When a sheet of NbSe2 (P63/mmc) (4 layers) is calculated with SCAN, the D(E) averaged from about 0.2 eV below to about 0.2 eV above EF is 0.860 states/eV per atom.
When the (010) surface of Li2VO3 (Cc) (8.5 Å film) is calculated with PBE+U, the highest spin moment of any atom is 1.747 μ_B.
When Bi3SbSe3Te3(0 1 0) surface (Cm) (6.3 Å thick film) is calculated with DFT-PBEsol, the electron work function is 4.90 eV.
When AlIn2AsSb2(0 1 0) surface (Imm2) (13.2 Å thick film) is calculated with DFT-r2SCAN, the EA is 3.98 eV.
When the (100) surface of CuBiOTe (P4/nmm) (4.0 Å film) is calculated with DFT-r2SCAN (remark: doubtful: it includes the strain energy of another functional's geometry), the specific surface energy is 0.33 J m⁻².
When a two-dimensional structure of Pt3SnS2Se6 is calculated with PET-OMat-S (machine-learned potential), the mixing energy relative to isostructural Pt2SSe3 and Sn2SSe3 sheets is -5.696 meV per atom.
When Zn3HgCdS5(11-20) surface (R3m) (3.9 Å thick film) is calculated with DFT-PBE, the EA is 3.32 eV.
We ran DFT-r2SCAN on Al2AsBi(11-20) surface (R3m) (8.5 Å thick film) (remark: doubtful: it includes the strain energy of another functional's geometry) and found that its specific surface energy is 0.50 J m⁻².
When antifluorite Li2S(1 1 0) surface (Fm-3m) (6.0 Å thick film) is calculated with DFT-r2SCAN, the specific surface energy is 0.61 J m⁻².
When WZrC(11-20) surface (P3m1) (7.9 Å thick film) is calculated with DFT-r2SCAN, the D(E) averaged from about 0.2 eV below to about 0.2 eV above EF is 0.639 states/eV per atom.
We ran DFT-PBEsol on LaYAl2O6 (R32) (remark: doubtful: it includes the strain energy of another functional's geometry) and found that its ΔH_mix relative to YAlO3 (R-3c) and LaAlO3 (R-3c) is 17.38 meV per atom.
When the (001) surface of SrSi2 (P4132) (9.8 Å film) is calculated with AM05 (remark: doubtful: it includes the strain energy of another functional's geometry), the specific surface energy is 0.94 J m⁻².
When a two-dimensional structure of Sb2SeTe2 (R3m) (2-layer stack) is calculated with vdW-DF-C09, the calculated band-gap energy is 0.39 eV. Experiment gives bulk Sb2SeTe2 (R-3m) a band gap of 0.34 eV (296 K, optical transmission).
When Zn2NCl (R3m) is calculated with PBE+D3(BJ), the c44 is 5.03 GPa and the isotropic Poisson ratio (VRH) is 0.340.
We ran DFT (LDA) on Ga3In5Te2Se2S4 (P3m1) (remark: doubtful: it includes the strain energy of another functional's geometry) and found that its ΔH_mix relative to In4TeSeS2 (P3m1) and Ga4TeSeS2 (P3m1) is 15.48 meV per atom.
When MoTiN2(10-10) surface (P-3m1) (4.9 Å thick film) is calculated with MACE-MPA-0 (machine-learned potential), the specific surface energy is 1.54 J m⁻².
We ran DFT-PBE on the (010) surface of BiSb3SeTe5 (Cm) (6.4 Å film) and found that its E_vac − E_VBM is 4.43 eV.
When SbNbS4 (P2/m) is calculated with PBE+D3(BJ), the lattice parameter along the a axis is 5.559 Å, the unit-cell edge length b is 3.554 Å, the c lattice constant is 6.506 Å, the crystallographic density Dx is 4.433 g/cm³, the average nearest-neighbour interatomic distance is 2.493 Å and the ∠(a, c) of the conventional cell is 91.89 deg.
We ran DFT-PBEsol on NiCo2Ti3Si3(1 1 0) surface (Amm2) (6.9 Å thick film) and found that its average nearest-neighbour interatomic distance is 2.297 Å, its film thickness measured between the outermost atomic centers is 6.451 Å and its shortest nearest-neighbor distance is 2.199 Å.
We ran DFT (LDA) on ZnMg3Ge4O12 (C2) and found that its CBM effective mass is 0.33 m₀.
When a sheet of WMoSeSTe2 is calculated with revPBE (remark: doubtful), the E_vac − E_VBM is 5.42 eV.
We ran DFT-PBEsol on CsCl-type IrY(1 1 0) surface (14.3 Å thick film) (remark: doubtful) and found that its D(E) averaged from about 0.2 eV below to about 0.2 eV above EF is 0.573 states/eV per atom.
We ran DFT-PBEsol on V2CaO6(0 1 0) surface (C2/m) (5.5 Å thick film) and found that its EA is 4.79 eV.
When a (11-20)-oriented film of GaInNAs (thickness t ≈ 8 Å (ordered-cell indices), Sb substitution at the outermost As sites) is calculated with PBE+D3, the EA is 4.40 eV.